DFT results

[r2SCANh] KLaAlF7 [C2/m]: theoretical band gap = 8.83 eV
[DD-RSH-CAM with spin-orbit coupling] InAlP2 [P1]: theoretical band gap = 2.60 eV [expt.: Al0.5In0.5P (alloy, F-43m): smallest direct gap = 2.69 eV (film, 5 K)]
[DFT (r2SCAN)] TlLuCo2O6 [Pmc21]: theoretical band gap = 0.94 eV
[hybrid DFT (HSE06)] Ir2TeI4 [Cm]: theoretical band gap = 1.76 eV
[hybrid DFT (HSE06)] tetradymite-type Sb2Te2Se [#166]: theoretical band gap = 0.35 eV [expt.: band gap = 0.34 eV (296 K, optical transmission)]
[hybrid DFT (HSE06)] β-zinc pyrovanadate [#12]: theoretical band gap = 3.58 eV
[r2SCAN+rVV10] Mn2Cu5GeAs2 [#139]: theoretical band gap = 0.00 eV
[r2SCAN+U+rVV10] cobalt bromide [#122]: theoretical band gap = 3.02 eV [expt.: CoBr2 (P-3m1): band gap = 3.0 eV (film, 1 layer, scanning tunnelling spectroscopy)]
[hybrid DFT (HSE06)] Mg3ZnO3F2 [#156]: theoretical band gap = 5.40 eV
[DFT (r2SCAN)] SrB2O3F2 [#185]: theoretical band gap = 8.06 eV
[hybrid DFT (HSE06)] Ba2PtH6 [#139]: theoretical band gap = 2.07 eV
[hybrid DFT (HSE06)] KAs2O3Cl [#160]: theoretical band gap = 4.93 eV
[DFT (r2SCAN)] LiRh6Si4 [#187]: theoretical band gap = 0.00 eV
[r2SCAN+U] Li4MnFe3O8 [#2]: theoretical band gap = 1.53 eV
[r2SCAN+rVV10] PtI3Br [#9]: theoretical band gap = 0.57 eV
[hybrid DFT (HSE06)] BaPa2O6 [Fm-3m]: theoretical band gap = 4.91 eV
[r2SCAN+U] MgFeO2 [#2]: theoretical band gap = 2.25 eV
[hybrid DFT (HSE06)] La2Th2O7 [#115]: theoretical band gap = 4.21 eV
[DFT (r2SCAN)] Zr2Tl3Ge2Te2 [#139]: theoretical band gap = 0.00 eV
[DFT (PBE)] Ru2TiSb [#139]: theoretical band gap = 0.00 eV
[DFT (r2SCAN)] Zr4Ta2N3 [#99]: theoretical band gap = 0.00 eV
[DFT (r2SCAN)] copper nickel tin sulfide [#5]: theoretical band gap = 0.00 eV [expt.: Cu2NiSnS4 (phase not stated): optical gap = 1.35 eV (direct, Cu-rich and Ni-poor film, Tauc plot)]
[G0W0 with spin-orbit coupling] Lu2SF4 [#166]: theoretical band gap = 6.14 eV
[DFT (PBEsol)] Li4NdPt2 [P42/mnm] (remark: 4f levels left out): theoretical band gap = 0.00 eV
[hybrid DFT (HSE06)] KTlTeCl6 [#149]: theoretical band gap = 2.88 eV
[hybrid DFT (HSE06)] LiYZrO4 [#13]: theoretical band gap = 6.19 eV
[DFT (r2SCAN)] Li4Cr3O8 [#22]: theoretical band gap = 0.00 eV
[hybrid DFT (HSE06)] lithium zinc silicate [#20]: theoretical band gap = 5.88 eV
[r2SCAN+rVV10] KBa2GdSe4 [I4/mmm]: theoretical band gap = 2.16 eV
[r2SCAN+D4] dichlorine oxide [#141]: theoretical band gap = 1.36 eV
[hybrid DFT (HSE06)] BiHg3O4I [R3]: theoretical band gap = 2.45 eV
[DFT (PBE)] Rb2CuVS4 [#70]: theoretical band gap = 1.24 eV